Computed values

Pt$_{2}$Ru$_{3}$Sc$_{6}$ (Immm, orthorhombic) / PET-OMat-S (machine-learned potential) / isotropic shear modulus μ (Hill approximation) 44.53 GPa / modulus of elasticity (Hill average) 118.4 GPa / Voigt-Reuss-Hill Poisson ratio ν$_{VRH}$ 0.329 / longitudinal wave velocity of the polycrystalline aggregate 4.689 km/s / transverse elastic wave velocity in the polycrystal 2.366 km/s / Debye temperature from elastic wave velocities 299.8 K
Mo$_{15}$Ti (Pm$\bar{3}$m, cubic) / HSE / isotropic shear modulus μ (Hill approximation) 131.0 GPa / modulus of elasticity (Hill average) 339.9 GPa / C11 531.4 GPa / C12 153.0 GPa / C44 102.1 GPa / Voigt-Reuss-Hill Poisson ratio ν$_{VRH}$ 0.297
Pt$_{6}$CrMo (P4/mmm, tetragonal) / SevenNet-l3i5 (machine-learned potential) / isotropic shear modulus μ (Hill approximation) 74.65 GPa / modulus of elasticity (Hill average) 201.5 GPa / C11 290.5 GPa / C12 193.2 GPa / C13 187.6 GPa / C33 289.3 GPa
PbFeBa$_{2}$O$_{6}$ (P4/mmm, tetragonal) / MACE-MPA-0 (machine-learned potential) / isotropic shear modulus μ (Hill approximation) 58.08 GPa / modulus of elasticity (Hill average) 147.1 GPa / C11 185.4 GPa / C12 68.90 GPa / C13 57.43 GPa / C33 206.6 GPa
TlCr$_{5}$V$_{6}$ (Immm, orthorhombic) / GGA-PBEsol / isotropic shear modulus μ (Hill approximation) 56.85 GPa / modulus of elasticity (Hill average) 156.6 GPa / Voigt-Reuss-Hill Poisson ratio ν$_{VRH}$ 0.378 / longitudinal wave velocity of the polycrystalline aggregate 5.893 km/s / transverse elastic wave velocity in the polycrystal 2.614 km/s / Debye temperature from elastic wave velocities 375.4 K
BaPbHgO2Cl2 (Cm) / GGA-PBEsol / isotropic shear modulus μ (Hill approximation) 13.91 GPa / modulus of elasticity (Hill average) 37.13 GPa / Voigt-Reuss-Hill Poisson ratio ν$_{VRH}$ 0.335 / longitudinal wave velocity of the polycrystalline aggregate 2.879 km/s / transverse elastic wave velocity in the polycrystal 1.436 km/s
Y$_{5}$N (R$\bar{3}$m, rhombohedral) / PET-OMAD-S (machine-learned potential) / isotropic shear modulus μ (Hill approximation) 28.99 GPa / modulus of elasticity (Hill average) 72.71 GPa / C11 107.1 GPa / C12 31.75 GPa / C13 18.03 GPa / C33 96.34 GPa
YSO (P1, triclinic) / SevenNet-0 (machine-learned potential) / isotropic shear modulus μ (Hill approximation) 28.93 GPa / modulus of elasticity (Hill average) 76.86 GPa / highest Gamma-point phonon wavenumber of the calculated cell 580.3 cm-1 / total energy with respect to the Cm configuration with 82% unlike-atom pairs -165.4 meV per atom / Voigt-Reuss-Hill Poisson ratio ν$_{VRH}$ 0.329 / longitudinal wave velocity of the polycrystalline aggregate 5.203 km/s
In$_{8}$N$_{3}$As$_{4}$Sb (P3m1, trigonal) / MACE-MPA-0 (machine-learned potential) / isotropic shear modulus μ (Hill approximation) 17.97 GPa / modulus of elasticity (Hill average) 49.08 GPa / C11 83.18 GPa / C12 47.60 GPa / C13 45.77 GPa / C33 106.8 GPa
SnTe (P6$_{3}$/mmc, hexagonal) / PET-MAD-S 1.6 (machine-learned potential) / isotropic shear modulus μ (Hill approximation) 19.07 GPa / modulus of elasticity (Hill average) 48.95 GPa / C11 50.82 GPa / C12 28.19 GPa / C13 29.08 GPa / C33 67.98 GPa [lab value: SnTe (Fm-3m): shear modulus = 20.8 GPa (isotropic average of measured elastic constants), Young's modulus = 51.2 GPa (ultrasonic pulse echo)]
GeRhF$_{6}$ (R$\bar{3}$, rhombohedral) / SevenNet-l3i5 (machine-learned potential) / isotropic shear modulus μ (Hill approximation) 31.05 GPa / modulus of elasticity (Hill average) 77.67 GPa / C11 85.08 GPa / C12 15.54 GPa / C13 45.84 GPa / C33 100.9 GPa
Hg$_{2}$BeSe$_{2}$Te (P3m1, trigonal) / MACE-MPA-0 (machine-learned potential) / isotropic shear modulus μ (Hill approximation) 17.24 GPa / modulus of elasticity (Hill average) 46.10 GPa / C11 69.74 GPa / C12 33.00 GPa / C13 30.24 GPa / C33 101.8 GPa
Al$_{2}$Zn$_{2}$S$_{2}$Se$_{3}$ (P$\bar{3}$m1, trigonal) / PET-MAD-S 1.6+D3(BJ) (machine-learned potential) / isotropic shear modulus μ (Hill approximation) 22.86 GPa / modulus of elasticity (Hill average) 58.73 GPa / C11 112.4 GPa / C12 43.15 GPa / C13 17.13 GPa / C33 59.20 GPa
K2PdH3Cl (Amm2) / GGA-PBEsol / isotropic shear modulus μ (Hill approximation) 9.65 GPa / modulus of elasticity (Hill average) 23.01 GPa / optical transition energy (median) 6.015 eV / Voigt-Reuss-Hill Poisson ratio ν$_{VRH}$ 0.192 / longitudinal wave velocity of the polycrystalline aggregate 2.983 km/s
Al$_{2}$SiO$_{5}$ (Cmcm, orthorhombic) / MACE-MPA-0 (machine-learned potential) / isotropic shear modulus μ (Hill approximation) 118.5 GPa / modulus of elasticity (Hill average) 301.9 GPa / Voigt-Reuss-Hill Poisson ratio ν$_{VRH}$ 0.273 / longitudinal wave velocity of the polycrystalline aggregate 10.35 km/s / transverse elastic wave velocity in the polycrystal 5.782 km/s / Debye temperature from elastic wave velocities 905.3 K [lab value: Al2SiO5 (Pnnm): transverse speed of sound = 5.65 km/s (Voigt average of Brillouin elastic constants of Vaughan and Weidner); Al2SiO5 (andalusite, Pnnm): longitudinal speed of sound = 9.573 km/s (single crystal, Reuss average of single-crystal stiffnesses, Brillouin scattering); Al2SiO5 (sillimanite, Pnma): shear modulus = 91.5 GPa (single crystal, 298 K, isotropic aggregate value), Young's modulus = 235.9 GPa, Poisson's ratio = 0.271 (single crystal, 298 K, Hill average from single-crystal elastic constants, Brillouin scattering), Debye temperature = 772 K (from elastic constants)]
Ni$_{9}$Pd$_{2}$Co (P4/mmm, tetragonal) / MACE-MPA-0 (machine-learned potential) / isotropic shear modulus μ (Hill approximation) 92.96 GPa / modulus of elasticity (Hill average) 241.9 GPa / C11 282.4 GPa / C12 160.8 GPa / C13 164.7 GPa / C33 280.5 GPa
Pt3Cu2 (R-3m) / PET-OMAD-S (machine-learned potential) / isotropic shear modulus μ (Hill approximation) 68.24 GPa / modulus of elasticity (Hill average) 185.5 GPa / C11 373.7 GPa / C12 171.3 GPa / C13 144.4 GPa / C33 317.2 GPa
AlCdY (P6$_{3}$/mmc, hexagonal) / PET-OMat-S (machine-learned potential) / isotropic shear modulus μ (Hill approximation) 45.06 GPa / modulus of elasticity (Hill average) 109.8 GPa / C11 138.1 GPa / C12 37.68 GPa / C13 39.74 GPa / C33 86.17 GPa
CaOF (C2/m, monoclinic) / optPBE-vdW / isotropic shear modulus μ (Hill approximation) 40.65 GPa / modulus of elasticity (Hill average) 105.3 GPa / Voigt-Reuss-Hill Poisson ratio ν$_{VRH}$ 0.296 / longitudinal wave velocity of the polycrystalline aggregate 6.760 km/s / transverse elastic wave velocity in the polycrystal 3.640 km/s
SnGePb$_{4}$ (P3m1, trigonal) / PET-OMAD-S (machine-learned potential) / isotropic shear modulus μ (Hill approximation) 10.12 GPa / modulus of elasticity (Hill average) 27.51 GPa / C11 46.14 GPa / C12 26.67 GPa / C13 23.29 GPa / C33 52.99 GPa
Ti$_{2}$YN$_{3}$ (I4/mmm, tetragonal) / PET-OMAD-S (machine-learned potential) / isotropic shear modulus μ (Hill approximation) 149.4 GPa / modulus of elasticity (Hill average) 362.6 GPa / C11 401.3 GPa / C12 156.6 GPa / C13 81.52 GPa / C33 456.3 GPa
Ga$_{2}$InNAsP (Pm, monoclinic) / SevenNet-0 (machine-learned potential) / isotropic shear modulus μ (Hill approximation) 27.68 GPa / modulus of elasticity (Hill average) 73.66 GPa / Voigt-Reuss-Hill Poisson ratio ν$_{VRH}$ 0.331 / empirical-model Hv 4.180 GPa / longitudinal wave velocity of the polycrystalline aggregate 4.617 km/s / transverse elastic wave velocity in the polycrystal 2.323 km/s
AuTa$_{2}$ (C2/m, monoclinic) / PET-OMat-S (machine-learned potential) / isotropic shear modulus μ (Hill approximation) 48.07 GPa / modulus of elasticity (Hill average) 132.0 GPa / Voigt-Reuss-Hill Poisson ratio ν$_{VRH}$ 0.373 / longitudinal wave velocity of the polycrystalline aggregate 3.720 km/s / transverse elastic wave velocity in the polycrystal 1.673 km/s / Debye temperature from elastic wave velocities 214.3 K
InTi$_{5}$ (Cmmm, orthorhombic) / PET-MAD-S 1.6 (machine-learned potential) / isotropic shear modulus μ (Hill approximation) 50.20 GPa / modulus of elasticity (Hill average) 128.8 GPa / Voigt-Reuss-Hill Poisson ratio ν$_{VRH}$ 0.283 / longitudinal wave velocity of the polycrystalline aggregate 5.497 km/s / transverse elastic wave velocity in the polycrystal 3.025 km/s / Debye temperature from elastic wave velocities 384.0 K